HSE06 run on Ta2CrIr (No. 123) finished: cell volume per atom = 15.2 Å3/atom
OFR2 run on Be2ZnSe3 (No. 9) finished: cell volume per atom = 18.7 Å3/atom
r2SCAN run on TiRu2Sb (P4/mmm) finished: cell volume per atom = 15.5 Å3/atom
PBEsol run on Ga2S2Se (No. 44) finished: cell volume per atom = 22.1 Å3/atom
LDA run on Y2LaInO (No. 123) finished: cell volume per atom = 21.9 Å3/atom
PBEsol run on GaAl2As2Sb (Imm2), +1.2% biaxial strain in the (010) plane finished: cell volume per atom = 25.2 Å3/atom
LDA run on Cs2SCl6 (Fm-3m) finished: cell volume per atom = 26.3 Å3/atom
MACE-MPA-0 (machine-learned potential) run on Al3InS6 (No. 8), (001) plane strained biaxially by +3% finished: cell volume per atom = 27.4 Å3/atom
EAM (force field) run on Zr8Pt2AgAu (I4/mmm) finished: cell volume per atom = 21.4 Å3/atom
WC run on MgCdSSe (No. 156) finished: cell volume per atom = 25.5 Å3/atom
PBEsol run on HgBe7S5Se3 (No. 156) finished: cell volume per atom = 16.3 Å3/atom
PBEsol run on VTa2NbC4 (No. 65) finished: cell volume per atom = 10.5 Å3/atom
mBEEF run on LaIrGa3 (No. 107) finished: cell volume per atom = 19.5 Å3/atom
LDA run on Zr3S3Se2Te (No. 156), (0001) plane strained biaxially by -0.8% finished: cell volume per atom = 22.8 Å3/atom
LDA run on PbHgSTe (Cm) finished: cell volume per atom = 26.9 Å3/atom
PET-MAD-S 1.6 (machine-learned potential) run on zinc-blende magnesium selenide (No. 216), (110) plane strained biaxially by -2.25% finished: cell volume per atom = 25.7 Å3/atom
PBEsol run on Tl2PdClBr3 (No. 38) finished: cell volume per atom = 32.0 Å3/atom
BEEF-vdW run on MgYCo4 (No. 216) finished: cell volume per atom = 14.6 Å3/atom
HSE06 run on CrMo2Si (Ama2) finished: cell volume per atom = 13.3 Å3/atom
LDA run on inverse Heusler Mn2RuSn (remark: doubtful) finished: cell volume per atom = 13.5 Å3/atom
r²SCAN+D3(BJ)-ATM run on Li3Ga (No. 225) finished: cell volume per atom = 15.4 Å3/atom
r2SCAN run on GaAsSSe3 (No. 1) finished: cell volume per atom = 27.0 Å3/atom
PET-MAD-S 1.6 (machine-learned potential) run on ZrMoIr6 (No. 123) finished: cell volume per atom = 14.9 Å3/atom
PBEsol run on YAuSTe (No. 166) finished: cell volume per atom = 24.5 Å3/atom
r2SCAN run on Li2Sr2PSb (No. 187) finished: cell volume per atom = 25.2 Å3/atom
r2SCAN run on bct Sn (I4/mmm) finished: cell volume per atom = 27.1 Å3/atom [measured: volume = 29.51 Å³/atom (diffraction)]
r²SCAN+D3(BJ)-ATM run on rhombohedral cadmium metastannate finished: cell volume per atom = 12.9 Å3/atom
r2SCAN run on Mg4Zn3Ga (No. 123) finished: cell volume per atom = 17.7 Å3/atom
MACE-MPA-0 (machine-learned potential) run on K2SnGeTe4 (No. 42) finished: cell volume per atom = 45.2 Å3/atom
WC run on MgZr3C (Pm-3m) finished: cell volume per atom = 19.1 Å3/atom
PET-OMAD-S (machine-learned potential) run on In4GaP3Sb2 (R3m), +1.6% biaxial strain in the (11-20) plane finished: cell volume per atom = 28.2 Å3/atom
rVV10 run on ZrMoS4 (No. 8) finished: cell volume per atom = 20.3 Å3/atom